cubic Mg2Si by PET-MAD-S 1.6 (machine-learned potential) -> volume 21.1 Å³/atom [lab value: volume 21.34 Å³/atom (diffraction)]
body-centered cubic V by r2SCAN -> volume 13.3 Å³/atom [lab value: volume 13.94 Å³/atom (diffraction)]
MoTiSiC [No. 186] by PBEsol -> volume 12.5 Å³/atom
BiMg6As3 [No. 8] by LDA -> volume 22.0 Å³/atom
WMoCGe [P3m1] by LDA -> volume 12.5 Å³/atom
wurtzite ZnO [P63mc], -2.25% biaxial strain in the (0001) plane by PET-MAD-S 1.6 (machine-learned potential) -> volume 11.5 Å³/atom [lab value: unstrained ZnO (P63mc): volume 11.90 Å³/atom (298 K, diffraction)]
CdBeSSe [No. 156] by PBEsol -> volume 20.5 Å³/atom
Cu2Sb [No. 129] by PET-OMAD-S (machine-learned potential) -> volume 15.8 Å³/atom [lab value: volume 16.28 Å³/atom (diffraction)]
body-centered cubic Mo by r2SCAN -> volume 15.7 Å³/atom [lab value: volume 15.59 Å³/atom (diffraction)]
ZrHf2C3 [No. 164] by PBE -> volume 12.7 Å³/atom
rock-salt NbC by LDA -> volume 10.8 Å³/atom [lab value: volume 11.16 Å³/atom (diffraction)]
half-Heusler CoTiSb, at 4 GPa by AM05 -> volume 16.0 Å³/atom
zinc-blende ZnS [F-43m], +1% biaxial strain in the (001) plane by MACE-MPA-0 (machine-learned potential) -> volume 20.4 Å³/atom [lab value: unstrained ZnS (F-43m): volume 20.51 Å³/atom (diffraction)]
half-Heusler InLiGe by r2SCAN -> volume 21.0 Å³/atom
fluorite CdF2 [Fm-3m], at 6 GPa by WC -> volume 12.5 Å³/atom [lab value: CdF2 (Fm-3m) at ambient pressure: volume 13.03 Å³/atom (diffraction)]
MoB [I41/amd] by PBE -> volume 10.4 Å³/atom [lab value: volume 10.23 Å³/atom (diffraction)]
rock-salt BaS [Fm-3m] by r2SCAN -> volume 33.1 Å³/atom [lab value: volume 32.58 Å³/atom (diffraction)]
rock-salt ScP [No. 225] by PBEsol -> volume 18.1 Å³/atom [lab value: volume 18.74 Å³/atom (diffraction)]
zinc-blende GaP [F-43m] by PBEsol -> volume 20.1 Å³/atom [lab value: volume 20.24 Å³/atom (diffraction)]
ordered Cd0.5Mg0.5Te [No. 160] by PET-OMAD-S (machine-learned potential) -> volume 33.8 Å³/atom
rock-salt LaTe [No. 225] by PET-OMAD-S (machine-learned potential) -> volume 32.6 Å³/atom [lab value: volume 33.32 Å³/atom (diffraction)]
Nb [Im-3m], -3% uniaxial strain along [110] by r2SCAN -> volume 18.0 Å³/atom [lab value: unstrained Nb (Im-3m): volume 18.56 Å³/atom (diffraction)]
Janus SnSSe [P3m1], +2% biaxial strain in the (0001) plane by SevenNet-l3i5+D3(BJ) (machine-learned potential) -> volume 24.9 Å³/atom
InPS4 [No. 82] by PET-OMat-S+D3(BJ) (machine-learned potential) -> volume 23.6 Å³/atom [lab value: volume 23.87 Å³/atom (diffraction)]